When BaNiO3 (P63mc) is measured, a = 5.631, c = 4.808 Å (diffraction). According to GGA-PBEsol, BaNiO3 (P63mc, No. 186) has a unit-cell parameter a of 5.587 Å, a lattice parameter c of 4.792 Å, a crystallographic density Dx of 6.256 g/cm3, an avg. NN distance rNN of 2.054 Å and a minimum nearest-neighbour distance of 1.866 Å. At the DFT-LDA level, a nitrogen substitutional on oxygen (site 4 of 8) in Ca3LaTi4O12 (Pm, No. 6) (1 in 24) (remark: doubtful: it includes the strain energy of another functional's geometry) shows a substitutional energy of 3.1 eV. According to r2SCAN meta-GGA, Mg2Ti3AlS8 (R-3m, No. 166) has a unit-cell parameter a of 7.263 Å and a lattice parameter c of 18.09 Å. At the HSE06 hybrid DFT level, the (100) BaSrBiF2 surface (I4mm, No. 107) (4.1 Å film) (remark: doubtful: it includes the strain energy of another functional's geometry) shows a γ_surf of 0.5 J m-2. According to MACE-MPA-0+D3(BJ) (machine-learned potential), an atomically thin sheet of TeAsI (P21/m, No. 11) (4 layers) has a cleavage energy of 0.4 J m-2. At the r2SCAN meta-GGA level, Ti4NiBi2 (I4/mcm, No. 140) shows an E_form of -0.3 eV per atom. According to vdW-DF-cx, the (100) TiIrCoGe surface (I-4m2, No. 119) (7.7 Å film) has an E_vac − EF of 4.1 eV. According to r2SCAN meta-GGA, a film with its surfaces parallel to the (100) planes of Fe2Pd3Ni (about 12 Å thick ({112} on the underlying tetragonal axes)) has an E_vac − EF of 4.3 eV. At the r2SCAN meta-GGA level, a sulfur substitutional on arsenic (next to 3 Ga and 1 In) in In3Ga4As2Sb5 (P1, No. 1) (1 in 4) (remark: doubtful) shows a substitutional energy of 0.1 eV. At the HSE06 hybrid DFT level, a neutral chromium antisite on the tantalum site (site 1 of 3) in Ta2CrC3 (P-3m1, No. 164) (48-atom cell, from the pure elements) (remark: doubtful: it includes the strain energy of another functional's geometry) shows a formation energy of 2.1 eV. According to GGA-PBEsol, a tantalum substitutional on tellurium in TeO3 (P6322, No. 182) (1 in 12) has a net spin magnetisation per cell of 0.994 Bohr magnetons and a maximum spin magnetic moment on a single atom of 0.070 Bohr magnetons. At the r2SCAN meta-GGA level, the (11-20) surface of NaFeO6I (P312) (10.0 Å film) shows an avg. NN distance rNN of 1.875 Å, an extent of the slab's atomic coordinates along the surface normal of 9.922 Å and a minimum nearest-neighbour distance of 1.609 Å. According to optPBE-vdW, the (100) ZrPt7Si2 surface (I4/mmm, No. 139) (6.0 Å film) has an E_vac − EF of 5.2 eV. According to GGA-PBEsol, a cobalt substitutional on copper in AgCu4 (C2/m, No. 12) (1 in 24) has a density of states within about 0.4 eV of the Fermi energy of 0.367 states/eV per atom, a spin polarization around the Fermi energy of -20.19 %, a net spin magnetisation per cell of 1.297 Bohr magnetons and a maximum spin magnetic moment on a single atom of 1.364 Bohr magnetons. At the LAK level, the (001) beta-PtO2 surface (7.9 Å film) (remark: doubtful: it includes the strain energy of another functional's geometry) shows a γ_surf of 2.6 J m-2. As measured, undoped Gd2Sn2O7 (Fd-3m) has a band gap of 4.9 eV (experimental value quoted from Pei et al.). At the GGA-PBEsol level, Cl substituting for O (next to 4 Gd) in Gd2Sn2O7 (Fd-3m) (1 in 28) shows a calculated largest energy gap near the Fermi level of 2.465 eV and a calculated ε(lowest unoccupied) − ε(highest occupied) of 0.000 eV. At the r2SCAN meta-GGA level, BaAuSn (P-6m2, No. 187) (remark: doubtful: it relaxed to a cell whose proportions differ from the given one's by over 8%) shows an elastic stiffness constant C13 of 38.94 GPa, an elastic stiffness constant C33 of 31.07 GPa, an elastic stiffness constant C44 of 20.74 GPa, a VRH Poisson's ratio of 0.335, a speed of sound (longitudinal, polycrystalline) of 2.685 km/s and a S-wave velocity of the polycrystalline material of 1.337 km/s. According to r2SCAN meta-GGA, a tantalum substitutional on niobium in TiNbV4 (F-43m, No. 216) (1 in 4) has a unit-cell parameter a of 7.092 Å, a mean distance between the dopant and its 16 nearest neighbours of 2.959 Å and a ΔV_atom/V_atom of -0.114 %. According to r2SCAN meta-GGA, a neutral niobium antisite on the aluminum site (next to 8 Al, 3 Nb and 1 W) in TiNb2WAl12 (Cmm2, No. 35) (48-atom cell, from the pure elements) has a formation energy of 1.4 eV. According to DFT-LDA, an atomically thin sheet of AgBSe2 has an ionisation energy of 5.6 eV. At the GGA-PBEsol level, the (11-20) NbInS2 surface (P-6m2, No. 187) (6.6 Å film) shows a density of states within about 0.2 eV of the Fermi energy of 0.397 states/eV per atom. At the GGA-PBEsol level, the (001) AgInBi surface (Immm, No. 71) (11.7 Å film) (remark: doubtful) shows a density of states within about 0.2 eV of the Fermi energy of 0.581 states/eV per atom. At the MACE-MPA-0 (machine-learned potential) level, the (010) ordered Hf0.6Ti0.4C surface (Immm, No. 71) (6.8 Å film) shows a γ_surf of 2.0 J m-2. At the HSE06 hybrid DFT level, a cobalt substitutional on nickel in NiCu2O4 (Fddd, No. 70) (1 in 4) (remark: doubtful: it includes the strain energy of another functional's geometry) shows a substitutional energy of -1.1 eV. At the GGA-PBEsol level, ScAl2B6 (P6/mmm, No. 191) shows a density of states within about 0.4 eV of the Fermi energy of 0.161 states/eV per atom. At the PBEsol0 level, a chromium substitutional on calcium in triclinic CaGe2O5 (1 in 4) (remark: doubtful) shows a calculated largest energy gap near the Fermi level of 3.085 eV. According to PET-OMat-S (machine-learned potential), the (001) surface of Ni2Cu (I41/amd) (15.7 Å film) has a γ_surf of 2.0 J m-2. At the r2SCAN meta-GGA level, the (010) SrCa2In2Ge surface (Cmcm, No. 63) (5.8 Å film) shows a density of states within about 0.2 eV of the Fermi energy of 0.472 states/eV per atom. According to PET-OMat-S (machine-learned potential), RuNi4Si10 (R-3m, No. 166) has a modulus of rigidity (Hill average) of 35.82 GPa, an E_Hill of 99.60 GPa, an elastic stiffness constant C11 of 195.0 GPa, an elastic stiffness constant C12 of 127.2 GPa, an elastic stiffness constant C13 of 122.7 GPa and an elastic stiffness constant C33 of 226.9 GPa. According to optPBE-vdW, a neutral aluminum vacancy defect in HfPd6Al (P4/mmm, No. 123) (32-atom cell) has a density of states within about 0.4 eV of the Fermi energy of 0.639 states/eV per atom. At the r2SCAN meta-GGA level, ordered Hg0.4Zn0.6S0.4Te0.6 (Imm2, No. 44) shows a volume per atom of 27 Å^3/atom. According to SevenNet-0 (machine-learned potential), Ti8FeCo7 (Cmmm) (middle pair) has a pair interaction energy (negative = attractive) of 0.019 eV.